zinc-blende ZnSe [F-43m]
functional: GGA-PBEsol
lattice constant a: 5.630 Å
density: 5.373 g/cm³
mean distance to the nearest neighbour: 2.438 Å
shortest distance from Zn to its first shell of neighbours: 2.438 Å
longest distance from Zn to its first shell of neighbours: 2.438 Å
lab value: a = 5.671 Å (cubic), density = 5.266 g/cm³ (cubic, 300 K)

indium iodide InI [Cmcm], P = 1 GPa
functional: GGA-PBEsol
lattice constant a: 4.687 Å
lattice constant b: 12.29 Å
lattice constant c: 4.615 Å
density: 6.041 g/cm³
mean distance to the nearest neighbour: 3.182 Å
shortest distance from I to its first shell of neighbours: 3.182 Å
lab value: InI (Cmcm): a = 4.75, b = 12.76, c = 4.91 Å (diffraction, on the paper's own axes); InI (orthorhombic, Cmcm) at ambient pressure: density = 5.32 g/cm³ (298 K)

scandium indium nitride ScInN2 [R-3m], +2.4% (10-10) biaxial strain
functional: GGA-PBEsol
lattice constant a: 3.237 Å
lattice constant c: 15.93 Å
density: 6.357 g/cm³
mean distance to the nearest neighbour: 2.244 Å
shortest distance from N to its first shell of neighbours: 2.227 Å
longest distance from N to its first shell of neighbours: 2.376 Å

lanthanum copper silicide LaCuSi [P6_3/mmc]
functional: GGA-PBEsol
lattice constant a: 4.180 Å
lattice constant c: 8.214 Å
density: 6.160 g/cm³
mean distance to the nearest neighbour: 2.665 Å
lab value: a = 4.265, c = 8.154 Å (diffraction)

sodium indium selenide NaInSe2 [R-3m]
functional: GGA-PBEsol
lattice constant a: 3.970 Å
lattice constant c: 20.91 Å
density: 5.161 g/cm³
mean distance to the nearest neighbour: 2.822 Å
lab value: a = 3.972, c = 20.89 Å (powder, X-ray diffraction)

titanium molybdenum nitride TiMoN2 [P-6m2]
functional: GGA-PBEsol
lattice constant a: 2.839 Å
lattice constant c: 5.525 Å
density: 7.399 g/cm³
mean distance to the nearest neighbour: 2.135 Å

wurtzite GaN [P63mc], -1% uniaxial strain along [0001]
functional: GGA-PBEsol
lattice constant a: 3.189 Å
lattice constant c: 5.134 Å
density: 6.150 g/cm³
mean distance to the nearest neighbour: 1.944 Å
shortest distance from N to its first shell of neighbours: 1.944 Å
longest distance from N to its first shell of neighbours: 1.944 Å
lab value: unstrained GaN (2H, P63mc): a = 3.19, c = 5.18 Å; unstrained GaN (P63mc): density = 6.1 g/cm³ (298 K)

NaSbF6 [Fm-3m], P = 2.5 GPa
functional: r²SCAN
remark: doubtful
lattice constant a: 8.086 Å
change in volume: -6.639 %
lab value: NaSbF6 (Fm-3m) at ambient pressure: a = 8.184 Å (powder X-ray diffraction)